Calculated properties

Ca2ZnN2 [I4/mmm]
functional: DFT-PBE
theoretical lowest direct bandgap: 1.014 eV
lab value: smallest direct gap = 1.9 eV (crystalline Ca2ZnN2, powder)

GaInAl2O6 [P-3m1]
functional: DFT-PBEsol
theoretical Eg: 2.61 eV